Calculated properties

When fluorite-type HgF₂ is calculated with HSE, the theoretical least direct gap is 2.90 eV and the theoretical band gap with spin-orbit coupling is 2.47 eV.
When GdSn3V7WO28 (P1) is calculated with HSE, the theoretical least direct gap is 4.18 eV.
We ran HSE on BiMnO₅ (C2/c, monoclinic) and found that its theoretical least direct gap is 1.63 eV and its theoretical band gap with spin-orbit coupling is 1.49 eV.
When TmI₃ (Cmcm, orthorhombic) is calculated with HSE (remark: 4f levels left out), the theoretical least direct gap is 2.95 eV and the theoretical band gap with spin-orbit coupling is 2.57 eV.
We ran HSE on CsLiAl4Sb2Te4 (Imm2) and found that its theoretical least direct gap is 1.81 eV and its theoretical band gap with spin-orbit coupling is 1.65 eV.
We ran HSE on Sr3PbGa8S16 (Fddd) and found that its theoretical least direct gap is 4.09 eV and its theoretical band gap with spin-orbit coupling is 3.56 eV.
We ran HSE on Be₄ZrN₄ (C2/c, monoclinic) and found that its theoretical least direct gap is 3.62 eV.
We ran HSE on AgPHSF (P2₁/c, monoclinic) and found that its theoretical least direct gap is 3.38 eV.
When V₂O₅ (I4/m, tetragonal) is calculated with HSE, the theoretical least direct gap is 3.88 eV. In experiments on V2O5 (Pmmn), the smallest direct gap is 2.3 eV (powder, diffuse reflectance).
When HgGa₄As₄Se (R3m, rhombohedral) is calculated with HSE, the theoretical least direct gap is 0.99 eV and the theoretical band gap with spin-orbit coupling is 0.86 eV.
We ran HSE on Nb2O5 (Pbam) and found that its theoretical least direct gap is 3.07 eV. In experiments on Nb2O5 (orthorhombic, Pbam), the band gap is 3.5 eV.
We ran HSE on RbKLa₂S₄ (Pnma, orthorhombic) and found that its theoretical least direct gap is 3.51 eV.
We ran HSE on Pr2GaIrO6 (P21/c) (remark: 4f levels left out) and found that its theoretical least direct gap is 3.20 eV and its theoretical band gap with spin-orbit coupling is 3.02 eV.
When ZrSiS₄ (C2/m, monoclinic) is calculated with HSE, the theoretical least direct gap is 2.10 eV.
We ran HSE on ringwoodite (Mg₂SiO₄) and found that its theoretical least direct gap is 7.00 eV. In the lab, Mg2SiO4 (forsterite, Pnma) shows a band gap of 7.8 eV.
We ran HSE on RbPbCl₃ (Pnma, orthorhombic) and found that its theoretical least direct gap is 3.41 eV and its theoretical band gap with spin-orbit coupling is 2.35 eV.